Computed values

GW (G₀W₀@LDA) gives CaH2O2 (P-3m1) a computed E_g^dir of 6.961 eV.

HSE06@PBE predicts that MgCd2SeTe2 (P3m1, no. 156) has a computed E_g^dir of 1.630 eV.

HSE06@PBE gives HfSnO4 (P4/mmm, no. 123) a computed E_g^dir of 2.529 eV.

HSE06@PBE predicts that Al6PAs5 (Pm, no. 6) (-4.5% biaxial strain parallel to (001), zero out-of-plane strain) has a computed E_g^dir of 1.684 eV.

GW (G₀W₀@PBE) predicts that ordered Cs0.5K0.5Cl (R-3m, no. 166) (+1% biaxial strain parallel to (0001), zero out-of-plane strain) has a computed E_g^dir of 7.622 eV.

PBE0@PBE predicts that Ge3SiO8 (Cmmm) (+1.5% biaxial strain in the (100) plane, other dimensions held) has a computed E_g^dir of 4.011 eV.

HSE06 gives HfZr2TiO8 (Pm, no. 6) (+1% uniaxial deformation along [001]) a computed E_g^dir of 5.230 eV.

GW (G₀W₀@PBE) gives PbGeI4 (C2/m, no. 12) a computed E_g^dir of 1.982 eV.

HSE06@PBE predicts that RbInTe2 (I4/mcm, no. 140) has a computed E_g^dir of 2.084 eV.

GGA-PBE predicts that ScTaO4 (Pnc2, no. 30) has a computed E_g^dir of 3.578 eV.

HSEsol predicts that cotunnite-type ZrO2 (Pnma, no. 62) has a computed E_g^dir of 4.371 eV. Experimentally, ZrO2 (monoclinic, P21/c) has a smallest direct gap of 5.3 eV (electron energy loss spectroscopy).

HSE06@PBE gives ZnO (P4_2/mnm, no. 136) a computed E_g^dir of 2.499 eV. In the lab, ZnO (P63mc) shows a band gap of 3.2 eV (bulk).